Simulation summary

HSE06 hybrid DFT run on PbSrTe2 (I4_1/amd, #141) finished: calculated E_g (direct) = 2.02 eV, calculated band gap with SOC = 1.25 eV
r2SCAN+rVV10, averaged at 300 K run on GeSi2O6 (Pnma, #62) finished: mean hole effective mass m_h* = 1.91 m_0
r2SCAN+rVV10 run on Ru3Ba2Ge3 (P6_3/mcm, #193) finished: formation energy from the elements = 0.1 eV per atom
r2SCAN meta-GGA run on Nb2Hf4KN9(001) (C2, #5) finished: γ_surf = 0.3 J/m2
r2SCAN+rVV10 run on HfFeSr2O6 (C2/m, #12) finished: maximum local magnetic moment = 3.19 Bohr magnetons, net magnetization = 0.00 T, energetic preference for ferromagnetism over the lowest-lying alternative ordering = -18 meV per magnetic atom
DFT-LDA run on FeBaO4 (Pnma, #62), compare: mixture finished: calculated LDA band gap = 0.57 eV
r2SCAN meta-GGA run on Pd6Ac2Si (Fm-3m, #225) finished: calculated bandgap energy = 0.0 eV
r2SCAN+rVV10 run on Rb2CsAs2Cl9 (P-3m1, #164) finished: calculated bandgap energy = 2.5 eV
HSE06 hybrid DFT run on inverse spinel SnMg2O4 (Imma, #74) finished: calculated bandgap energy = 4.5 eV
r2SCAN+rVV10 run on BiK3S3 (P2_13, #198) finished: ρ_calc = 3.41 g cm⁻³, energy relative to the most stable decomposition products = -62 meV/atom, E_coh = 3.23 eV per atom
r2SCAN meta-GGA run on Pd4Na3Ge4 (I-43m, #217) finished: mean atomic volume = 20 A^3/atom
r2SCAN meta-GGA run on Ta2LiN3 (Pnma, #62) finished: mean atomic volume = 10 A^3/atom
the study of doping limits (r2SCAN, against HSE06's band edges) run on AuK3O2 (P4_12_12, #92) finished: p-type pinning energy relative to the VBM = 0.72 eV, n-type Fermi-level pinning position below the conduction band edge = 1.19 eV
HSE06 hybrid DFT run on In8CsAs7Te2 (P-4m2, #115) finished: calculated E_g (direct) = 0.51 eV, calculated band gap with SOC = 0.43 eV
r2SCAN meta-GGA run on Pt3Co2Ge3 (Pbam, #55) finished: mean atomic volume = 15 A^3/atom
r2SCAN meta-GGA run on NaSr2CoN3 (P21/m) finished: modulus of rigidity = 25 GPa, elastic modulus (E) = 63 GPa
HSE06 hybrid DFT run on Ni5Sb4O15 (P3c1, #158) (remark: the magnetic order is undecided) finished: magnetic moment = 0.0 μ_B/atom
r2SCAN+rVV10 run on ScCsTe2 (I4/mcm, #140) finished: formation energy from the elements = -1.4 eV per atom
a Pourbaix diagram (r2SCAN, with tabulated energies of ions and oxides) run on Hf3Zr4TaC4N4 (I4/mmm), pH: 7 finished: Pourbaix decomposition energy at pH 7 and 0 V = 1.84 eV per atom, mole fraction of constituent elements other than O and H leached or evolved as gas at 0 V, pH 7 = 50 %, volume ratio of oxygen-containing solid products to the parent phase at pH 7 and 0 V = 1.5
r2SCAN+rVV10 run on InHoTl2S4 (R-3m, #166) finished: bulk modulus = 55 GPa
r2SCAN+U run on NiCrO7Se (P2_1, #4) finished: modulus of rigidity = 23 GPa, elastic modulus (E) = 56 GPa
r2SCAN meta-GGA run on Ba5Ru4O15 (R-3m) finished: modulus of rigidity = 57 GPa, elastic modulus (E) = 147 GPa
r2SCAN+U run on Fe2CaO4 (Cmcm, #63) finished: ρ_calc = 4.78 g cm⁻³, energy relative to the most stable decomposition products = 21 meV/atom [lab value: Fe2CaO4 (Pnma): density = 4.81 g/cm³]
r2SCAN meta-GGA run on Al4Ga7AgTi4(111) (Immm, #71) finished: vacuum work function = 4.4 eV